Simulation summary

Crystal	Space group	System	Method	Result	measured
NbOCl2	C2	-	r2SCAN	volume 21.4 Å³/atom	-
Ru₂SrAs₂	I4/mmm, no. 139	-	r2SCAN+rVV10	formation energy -0.76 eV/atom	-
Ag₅PtMn₂B₂	Pmmn, no. 59	-	r2SCAN	density 10.49 g/cm³; energy above competing phases 54 meV/atom; cohesive energy 4.09 eV/atom; states at Fermi level 0.35 per eV per atom	-
PbLaO2Cl	I4mm	-	r2SCANh	computed band gap 4.14 eV	-
Cs2C7N10	P1	-	r2SCAN+rVV10, from the elastic constants	longitudinal sound speed of a polycrystal 3.71 km/s; shear sound speed of a polycrystal 2.04 km/s; Debye temperature from the elastic constants 177 K	-
CoRe	Pmma, no. 51	-	r2SCAN	shear modulus 156 GPa; Young's modulus 398 GPa	-
CuYbGe	P6₃/mmc, no. 194	-	r2SCAN	volume 19.1 Å³/atom	CuYbGe (P63mc): volume 18.04 Å³/atom (diffraction)
K2FeCl6	I4/mmm	-	PBE	computed band gap 0.14 eV	-
VMnLiO₅	C2, no. 5	-	r2SCAN+U	largest atomic moment 2.50 μB; magnetisation 0.00 T; lead of parallel spins over the best other order -9 meV per magnetic atom	-
ordered Ta₁.₅Nb₁.₅Sn	R32, no. 155	-	PBE	density 11.68 g/cm³; energy above competing phases 1 meV/atom; cohesive energy 6.57 eV/atom; states at Fermi level 1.60 per eV per atom	-
Pb₃Zr₅	P6₃/mcm, no. 193	-	PBE	volume 23.8 Å³/atom	volume 23.04 Å³/atom (diffraction)
FeCoAgBa₃O₈	Cm, no. 8	-	r2SCAN+U	density 5.81 g/cm³	-
LiMgMn3O12	R3	no spin	PBE	volume 17.4 Å³/atom	-
HfSiS	Pnma, no. 62	-	r2SCAN	bulk modulus 122 GPa	-
N₂S₄O₄	P1, no. 1	-	r2SCAN+D4	lattice energy 149.1 kJ/mol	-
CsCl-type LuPd	Pm-3m	element: H	r2SCAN	mean binding energy of H in the voids 0.21 eV per atom; swelling on filling with H 23.0 %; H atoms taken up per formula unit 3; energy above rivals once filled with H 108 meV per atom; volume that each H atom adds 3.1 Å³	-